Computed values

antifluorite Li<sub>2</sub>O, (111)-oriented surface, slab thickness = 8.0 Å by HSE06@PBE => calculated band gap 4.30 eV [expt.: bulk Li2O (Fm-3m): optical gap 6.6 eV (optical absorption)]
hcp Ir in P6<sub>3</sub>/mmc, No. 194, (0001)-oriented surface, slab thickness = 20.0 Å by DFT (PBE) => calculated band gap 0.00 eV [expt.: bulk Ir (fcc, Fm-3m): band gap 0 eV (a metal, no gap)]
cubic K1 Na1 Nb1 O6 Ta1 in F-43m, No. 216 by HSE06@PBE => calculated band gap 3.63 eV
ZnBi in Pbca, (001) surface, 4.1 Å film by DFT (PBE) => calculated band gap 0.98 eV
tetragonal Cl1 F1 Li2 in P4/mmm, No. 123, (110)-oriented surface, slab thickness = 16.5 Å by HSE06+D3(BJ) (remark: doubtful: the cells may differ in a second way, such as a distortion that only some of them made, so their differences needn't come from the stated change) => calculated band gap 7.55 eV
orthorhombic Pb3 S1 Se2 in Immm, No. 71 by DFT (PBEsol) => calculated band gap 0.16 eV
Mg1 O1, (110) thin film, around 10 Å in thickness by DFT (PBE) => calculated band gap 2.03 eV
Sn2Pb6Se5Te2S in Pm by HSE06 hybrid DFT => calculated band gap 0.58 eV
L12 LaTl<sub>3</sub>, (111)-oriented surface, slab thickness = 5.5 Å by PW91 => calculated band gap 0.00 eV [expt.: bulk LaTl3 (AuCu3 type, Pm-3m): band gap 0 eV (a metal, no gap)]
cubic Ca1 O6 Sr1 Ti2 in Fm-3m, No. 225 by PBE+U => calculated band gap 2.25 eV
orthorhombic Cu2 Mn1 S4 Sn1 in Fmm2, No. 42 by DFT (PBEsol) => calculated band gap 0.00 eV [expt.: Cu2 Mn1 S4 Sn1 (stannite, I-42m): band gap 1.59 eV (direct)]
LiAlBr4 in Cmmm, (100) surface, 4.2 Å film by DFT (PBEsol) => calculated band gap 0.00 eV
hcp Cd, (0001)-oriented surface, slab thickness = 10.6 Å by SCAN => calculated band gap 0.00 eV [expt.: bulk Cd (P63/mmc): band gap 0 eV (a metal, no gap)]
CuPt-ordered In<sub>0.5</sub>Ga<sub>0.5</sub>As in R3m, No. 160, (11-20)-oriented surface, slab thickness = 8.3 Å by HSEsol => calculated band gap 1.66 eV [expt.: In0.5Ga0.5As (alloy): band gap 0.8 eV (polycrystal, 100 K, direct, n = 5e16 to 2.5e18 cm-3, photoconductivity)]
trigonal Al6 N1 P5 in P31m, No. 157 by HSE06 hybrid DFT => calculated band gap 2.30 eV
CuPt-ordered InAlP2 in R3m, (11-20) surface, 6.0 Å film by HSE06@PBE => calculated band gap 1.23 eV [expt.: Al0.5In0.5P (alloy, F-43m): smallest direct gap 2.61 eV (film, 6e+17 carriers per cm³, p-type cladding layer in laser structure, photoreflectance)]